Calculated properties

With DFT (r2SCAN), we obtain for BiCaLaO6Sr (P-4n2, no. 118) a gap slope with pressure of 61.9 meV/GPa, a calculated gap slope with log volume of -7.29 eV, a calculated least direct gap slope with log volume of -7.37 eV and a hydrostatic bulk modulus of 118 GPa.
With r2SCAN+U+rVV10, we obtain for F6Ge2Mn (C2/c, no. 15) a gap slope with pressure of -405 meV/GPa, a calculated gap slope with log volume of 3.61 eV, a calculated least direct gap slope with log volume of 3.83 eV, a log moment slope with log volume of 0.01 and a hydrostatic bulk modulus of 8.9 GPa.
Calculations on Ag2BaGeS3Se (P1, no. 1) with r2SCAN+rVV10 yield a gap slope with pressure of -29.6 meV/GPa, a calculated gap slope with log volume of 1.24 eV, a calculated least direct gap slope with log volume of 1.66 eV and a hydrostatic bulk modulus of 41.8 GPa.
With DFT (r2SCAN), we obtain for the magnesium sulfide MgS (P63mc, no. 186) a gap slope with pressure of 88.0 meV/GPa, a calculated gap slope with log volume of -5.27 eV, a calculated least direct gap slope with log volume of -5.27 eV and a hydrostatic bulk modulus of 59.9 GPa. In experiments on MgS (Fm-3m), the bulk modulus is 78.9 GPa (powder, high-pressure equation of state).
Calculations on the copper cobalt oxide Cu2Co3O8 (P-1, no. 2) with r2SCAN+U yield a gap slope with pressure of 7.6 meV/GPa, a calculated gap slope with log volume of -1.54 eV, a calculated least direct gap slope with log volume of -1.45 eV, a log moment slope with log volume of 0.59 and a hydrostatic bulk modulus of 204 GPa.
Calculations on the cesium gadolinium molybdenum oxide CsGdMo2O8 (P2/c, no. 13) with DFT (r2SCAN) yield a gap slope with pressure of -15.1 meV/GPa, a calculated gap slope with log volume of 0.52 eV, a calculated least direct gap slope with log volume of 0.73 eV, a log moment slope with log volume of 0.01 and a hydrostatic bulk modulus of 34.7 GPa.
With r2SCAN+U, we obtain for the copper iron chromium oxide Cu2FeCrO4 (P-3m1, no. 164) a gap slope with pressure of -4.3 meV/GPa, a calculated gap slope with log volume of 0.68 eV, a calculated least direct gap slope with log volume of 0.68 eV, a log moment slope with log volume of 0.13 and a hydrostatic bulk modulus of 158 GPa.
Calculations on C12H17ClN4O (P-1, no. 2) with r2SCAN+rVV10 yield a gap slope with pressure of -111 meV/GPa, a calculated gap slope with log volume of 1.24 eV, a calculated least direct gap slope with log volume of 1.05 eV and a hydrostatic bulk modulus of 11.2 GPa.